First-principles data

| Compound | Symmetry | System | experiment | Functional | Remark | Theoretical band gap [eV] |
|---|---|---|---|---|---|---|
| Mg2SeTe | R-3m | -2.4% biaxial strain in the (0001) plane, other dimensions held | - | WC | - | 0.44 |
| rhombohedral RbRhTe$_2$ | R$\bar{3}$m | on the lattice of KRhTe2 | - | GW (G0W0@HSE06) | - | 1.68 |
| tetragonal YAu$_2$Mg$_2$ | I4/mmm | on the lattice of YAu2Al2 | - | optB88-vdW | - | 0.00 |
| monoclinic AsO$_2$ (arsenic dioxide) | C2/c | - | - | HSE06 | - | 3.50 |
| tetragonal HfGeO$_4$ (hafnium germanate) | P$\bar{4}$2$_1$m | - | - | HSE06 | - | 4.40 |
| monoclinic ordered Mg$_{0.25}$Cd$_{0.25}$Zn$_{0.5}$Te$_{0.5}$S$_{0.5}$ | P2 | - | - | r²SCAN+D3(BJ) | - | 1.50 |
| tetragonal Ga$_2$S$_2$Te | I4$_1$md | -1.5% uniaxial strain along [100] | - | HSE03 | - | 2.81 |
| trigonal ordered In$_{0.5}$Ga$_{0.25}$Al$_{0.25}$P | P3m1 | - | In0.5Ga0.25Al0.25P (alloy, F-43m): band gap = 2.25 eV (disordered alloy, at direct-indirect crossover composition) | r²SCAN | - | 1.14 |
| Ni2CuSn | I4/mmm | +2% biaxial strain in the (001) plane, other dimensions held | - | r²SCAN | - | 0.00 |
| hexagonal AgCuNi$_2$O$_4$ | P$\bar{6}$m2 | - | - | PBEsol+DMFT | - | 0.00 |
| tetragonal Ba$_2$CaAl | P4/mmm | on the lattice of Sr2CaAl | - | HISS+SOC | - | 0.00 |
| BeCd2Te3 | P3m1 | -1.2% biaxial strain in the (0001) plane | - | GW (G0W0@r²SCAN) | - | 2.03 |
| orthorhombic ordered SrS$_{0.25}$Se$_{0.75}$ | Pmmm | - | - | r²SCAN+SOC | - | 2.59 |
| monoclinic ordered In$_{0.5}$Al$_{0.25}$Ga$_{0.25}$P$_{0.5}$Sb$_{0.5}$ | Pm | - | - | HSE06 | - | 0.72 |
| tetragonal AgHg$_2$AlSe$_4$ | I$\bar{4}$2m | - | - | LDA | doubtful: the gap is so narrow that the bands may be crossed or inverted | 0.08 |
| rutile-type tantalum dioxide | - | - | TaO2 (P42/mnm): band gap = 0.3 eV (film, spectroscopic ellipsometry) | HISS | - | 0.00 |
| cubic ZnIr$_2$S$_4$ | Fd$\bar{3}$m | - | - | LDA | - | 0.84 |
| rhombohedral YBiO$_3$ | R$\bar{3}$ | at 2 GPa | YBiO3 (defective fluorite-type cubic, Fm-3m): smallest direct gap = 3.6 eV (film, spectroscopic ellipsometry and optical transmission) | HSE06 | - | 3.78 |
| trigonal Ga$_3$PAs$_2$ | P3m1 | +1% uniaxial strain along [0001] | - | MS2 | - | 1.12 |
| AgGaP2Se5S | P1 | - | - | r²SCAN+D3(BJ) | - | 0.92 |
| AgLaYAl | F-43m | on the lattice of MgLaYAl | - | HSE06 | - | 0.00 |
| tetragonal HfIn | P4/nmm | - | - | optPBE-vdW | - | 0.00 |
| ZnSnSb2 | I-42d | +1.5% biaxial strain in the (110) plane | unstrained ZnSnSb2 (chalcopyrite, I-42d): band gap = 0.4 eV | HSE06 | - | 0.28 |
| CaMg5Bi4 | P-3m1 | - | - | r²SCAN | - | 0.51 |
| tetragonal FeCo$_2$PdN | P4/mmm | +3.38% shear strain between [110] and [001] | - | PBEsol | - | 0.00 |
| tetragonal CaAu$_4$ZnIn | I$\bar{4}$m2 | - | - | HSE06 | - | 0.00 |
| orthorhombic Ba$_4$BiAsO$_8$ | Cmmm | on the lattice of Ba4BiSbO8 | - | evGW0@PBEsol | - | 2.75 |
| tetragonal MnSi$_4$ | I4/mmm | - | - | HSE12 | - | 0.00 |
| tetragonal MoPtNi$_2$ | I4/mmm | - | - | HISS | - | 0.00 |
| TlSbF4 | C2 | +2% biaxial strain in the (001) plane, other dimensions held | - | HISS | - | 5.89 |
| RbCu3TeSe | P3m1 | - | - | PBEsol | - | 1.02 |
| rhombohedral ordered K$_{0.2}$Na$_{0.8}$Br | R$\bar{3}$m | on the lattice of KNa4Cl5 | - | HSE06 | - | 5.86 |